crystal  space group  case  method  remark  theoretical band gap [eV]  lab value
rhombohedral VSiO2  R-3m  -  HSE06  -  0.00  -
orthorhombic HgBrI  Cmc2_1  -  vdW-DF-C09  doubtful: it relaxed to a cell whose proportions differ from the given one's by over 8%  1.34  HgBrI (alloy, Cmc21): band gap 2.7 eV (approximate absorption edge from UV-vis diffuse reflectance)
cubic zinc silicide (Zn2Si)  Fm-3m  -  PBEsol  -  0.00  -
triclinic C6H16Al2Cl4N2  P-1  -0.5% uniaxial strain along [010]  HISS  -  7.72  -